DFT results

DFT (LDA) gives NiPt2RuSi2 [R-3m] (at 5 GPa) a cell volume per atom of 13.9 Å^3/atom.

DFT-PBE gives K6O2BrI [P4/mmm] a bulk modulus K of 19 GPa.

MACE-MPA-0 (machine-learned potential) predicts that a nanosheet of WNbSe4 has an average in-plane Young's modulus of the sheet of 100.9 N/m.

rSCAN predicts that ordered Mg0.5Hg0.5O [P3m1] has a cell volume per atom of 14.4 Å^3/atom.

PBEsol+D3(BJ) predicts that Al2MgSiO6 [P-3m1] (-1.5% biaxial strain in the (0001) plane) has a computed energy band gap of 1.94 eV.

DFT-PBE gives Ta2O5 [Cmmm] (-2% uniaxial strain along [010]) a lowest optical-branch frequency at the BZ center (negative for an imaginary mode) of -43.30 cm-1, an average electronic part of the relative permittivity of 5.475 and a static refractive index n(0) averaged over directions of 2.340. When unstrained Ta2O5 (phase not stated) is measured, the electronic permittivity is 4.84 (from refractive index squared) and the refractive index is 2.27 (at 488 nm).

MACE-MPA-0 (machine-learned potential) predicts that ZrSiO4 [I-4m2] has an isotropic shear modulus μ (Hill approximation) of 64.57 GPa, a Hill Young's modulus EH of 173.5 GPa, a C11 of 254.3 GPa, a C12 of 122.5 GPa, a C13 of 153.2 GPa and a C33 of 315.4 GPa. In experiments on ZrSiO4 (zircon, I41/amd), the shear modulus is 98.5 GPa (293 K, resonant ultrasound spectroscopy) and the Young's modulus is 165 GPa (ceramic, 298 K).

DFT-HSE06 gives CdSnSb2 [I-42d] (+1.5% biaxial strain in the (001) plane) (remark: doubtful: the step to a band edge, which was taken from another method's bands, may not hold here) a computed energy band gap of 0.00 eV.

DFT-PBEsol predicts that ScSbO4 [I41/amd] has a C13 of 109.1 GPa, a C33 of 304.1 GPa, a C44 of 56.67 GPa, a νH of 0.390, a longitudinal sound velocity vl (polycrystalline) of 6.325 km s⁻¹ and a polycrystalline shear wave velocity of 2.691 km s⁻¹.

DFT-r2SCAN gives MoWC [Pnc2] (+3% uniaxial strain along [100]) a lattice parameter along the a axis of 5.373 angstrom, a unit-cell parameter b of 4.671 angstrom, a unit cell dimension c of 6.040 angstrom, a calculated density of 12.79 g/cm³, an average nearest-neighbor distance of 2.106 angstrom and a shortest W nearest-neighbour distance of 2.105 angstrom.

DFT-PBE gives VN [P63/mmc] (-0.5% biaxial strain in the (0001) plane) an average DOS within approximately ±0.2 eV of the Fermi level of 0.372 states/eV per atom, a Fermi velocity averaged over the Fermi surface of 2.704 10⁵ m/s, an E_strained − E_unstrained of 0.788 meV per atom and a mean biaxial stress (tension positive) of -3.627 GPa.

DFT-PBEsol predicts that VSiC2 [P3m1] (+0.8% biaxial strain in the (0001) plane) has a cell volume per atom of 10.9 Å^3/atom.

DFT-PBE gives VTi2Hf2N5 [I4/mmm] an average DOS within approximately ±0.2 eV of the Fermi level of 0.485 states/eV per atom.

DFT-PBE predicts that Ga2La [P6/mmm] (on the lattice of LaCu2) has an average DOS within approximately ±0.2 eV of the Fermi level of 0.592 states/eV per atom and a Fermi velocity averaged over the Fermi surface of 4.624 10⁵ m/s.

CHGNet 0.3.0 (machine-learned potential) gives Dy2O2Te [I4/mmm] (-0.75% biaxial strain in the (001) plane) a cell volume per atom of 19.1 Å^3/atom. Experimentally, unstrained Dy2O2Te (I4/mmm) has a volume of 19.09 Å³/atom (diffraction).

DFT-PBEsol gives Ti2LaNaO6 [I-42m] (at 2 GPa) (remark: doubtful) an effective mass of electrons of 0.69 m_0.